Q: What does r²SCAN+SOC give for AlIn3P2Sb2 (space group No. 156)?
A: The volume is 29 A^3/atom.

Task: estimate the r²SCAN result for Al4As4InP (space group No. 160) (+3% (0001) biaxial strain).
Answer: volume 24 A^3/atom

Q: What does MACE-MPA-0 (machine-learned potential) give for Ni3Sb (space group P63/mmc)?
A: The volume is 13 A^3/atom.
In the lab, Ni3Sb (Pmmn) shows a volume of 13.02 Å³/atom (diffraction).

Q: What does MS2 give for L10 IrTa?
A: The volume is 16 A^3/atom.
When IrTa (Pmma) is measured, the volume is 15.47 Å³/atom (diffraction).

Q: What does GGA-PBEsol give for O3Sr (space group No. 41) (at 5 GPa)?
A: The volume is 13 A^3/atom.

Q: What does HSE06+D3(BJ) give for bismuth selenobromide (space group No. 11)?
A: The volume is 30 A^3/atom.

Task: estimate the HSE result for lithium hydrogen selenide (space group No. 40).
Answer: volume 18 A^3/atom

Q: What does MACE-MPA-0 (machine-learned potential) give for NiPt7 (space group No. 225) (+1% (001) biaxial strain)?
A: The volume is 15 A^3/atom.

Q: What does mBEEF give for InNi2PdSb (space group No. 156) (at 5 GPa)?
A: The volume is 16 A^3/atom.

Q: What does MACE-MPA-0 (machine-learned potential) give for RbLiZnSe2 (space group I-4m2)?
A: The volume is 26 A^3/atom.

Q: What does GGA-PBEsol give for AlGa2PSb2 (space group No. 156)?
A: The volume is 26 A^3/atom.

Q: What does GGA-PBEsol give for TiMoSi3C5 (space group P3m1)?
A: The volume is 11 A^3/atom.

Q: What does GGA-PBEsol give for Si2GeSn (space group Fmm2)?
A: The volume is 25 A^3/atom.

Q: What does PET-MAD-S 1.6+D3(BJ) (machine-learned potential) give for Sb2Se2Te (space group No. 160) (uniaxial strain ∥ [0001]: +1%)?
A: The volume is 29 A^3/atom.
In experiments on unstrained Sb2Se2Te (R3m), the volume is 28.79 Å³/atom (diffraction).

Task: estimate the r²SCAN+rVV10 result for Rb4SeTe (space group No. 123).
Answer: volume 47 A^3/atom

Q: What does SevenNet-0+D3(BJ) (machine-learned potential) give for Ag2CdSe2SiTe2 (space group No. 5)?
A: The volume is 28 A^3/atom.